orthorhombic CrSbS3 (#62), (001) face, 6.3 Å film / HSE12 / calculated energy gap 2.40 eV [lab value: bulk CrSbS3 (Pnma): band gap 0.9 eV (resistivity against temperature)]
trigonal La2GeI2 (#164), nanosheet, 2 layers / HISS / calculated energy gap 0.83 eV
tetragonal Y3Ni2Zn (#123) / DFT-r2SCAN / calculated energy gap 0.00 eV
rhombohedral RhAl3S6 (#148), (11-20) face, 9.0 Å film / r2SCAN+D3(BJ)-ATM / calculated energy gap 0.72 eV